r2SCANh gives GaAl6P4As3 (R3m, No. 160) ((11-20) biaxial strain, ε∥ = +2%, ε⊥ = 0) a computed band gap of 2.10 eV.
HSE06 gives KTlSi (P-6m2, No. 187) a computed band gap of 0.00 eV.
HSE06 predicts that NaIrS2 (R3m, No. 160) has a computed band gap of 2.03 eV.
In experiments on MoO3 (orthorhombic layered, Pnma), the band gap is 3.0 eV. B1WC predicts that molybdic oxide (P63, No. 173) has a computed band gap of 3.59 eV.
Experiment gives unstrained Nb3In (Pm-3n) a band gap of 0 eV (a metal, no gap). HSE06 predicts that Nb3In (Pm-3n, No. 223) (under biaxial strain of -0.5% in the (110) plane) has a computed band gap of 0.00 eV.
r2SCANh gives AgNCO (P21/m, No. 11) (-4.5% [100] uniaxial strain) a computed band gap of 4.14 eV.
HSE06 predicts that Mo2NiRh (Pmm2, No. 25) (lattice parameters set to Mo2IrRh values) has a computed band gap of 0.00 eV.
HSE06 predicts that KTlS (P21/m) has a computed band gap of 2.21 eV.
GW (G0W0@HSE06) predicts that AuAlS2 (C2/c) (-1.5% biaxial strain in the (001) plane) has a computed band gap of 1.51 eV.
HSE06 predicts that Ta3NbC2N2 (Pmm2) has a computed band gap of 0.00 eV.
Experiment gives SiSe2 (phase not stated) at ambient pressure a band gap of 2.4 eV. LDA gives orthorhombic silicon(IV) selenide (under 2 GPa) a computed band gap of 1.25 eV.
B3LYP predicts that Pb4HgZnTe6 (P3m1, No. 156) has a computed band gap of 1.15 eV.
rev-vdW-DF2 gives BaSrMgB2S6 (Cm, No. 8) a computed band gap of 1.63 eV.
As measured, YLa (phase not stated) has a band gap of 0 eV (a metal, no gap). HSE06 gives YLa (P-3m1, No. 164) a computed band gap of 0.00 eV.
TASK predicts that AcKSe2 (R-3m, No. 166) has a computed band gap of 4.05 eV.
r²SCAN gives Hf4NiGe (I422, No. 97) a computed band gap of 0.00 eV.
RS-DDH gives CsNaCdS2 (P3m1, No. 156) a computed band gap of 2.59 eV.
OFR2 predicts that Hf3Pt2SSe9 (P3m1) (+0.5% uniaxial strain along [1-100]) has a computed band gap of 0.36 eV.
HSE06 gives Zr6Ni2ON (C2/m, No. 12) a computed band gap of 0.00 eV.
LDA gives Ga6PAs3Sb2 (P3m1, No. 156) a computed band gap of 0.00 eV.
PBEsol predicts that Sr2LaHfO6 (C2/m) has a computed band gap of 0.00 eV.
LDA predicts that CsK3Au2Sb2 (Pm, No. 6) has a computed band gap of 0.77 eV.
Experiment gives unstrained ScNaTe2 (R-3m) a band gap of 1.2 eV (powder, optical absorption). evGW@r2SCAN predicts that ScNaTe2 (P-421m) (on the lattice of ScAgTe2) has a computed band gap of 2.01 eV.
HSEsol predicts that Zr3Te (Pm-3n) has a computed band gap of 0.00 eV.